Computed values

Ba4Se3S5 (P1) by r2SCAN -> mean atomic volume 31.3 Å³/atom
cubic perovskite TiSrO₃ by PBE -> mean atomic volume 12.2 Å³/atom [experimental value: volume = 11.85 Å³/atom (diffraction)]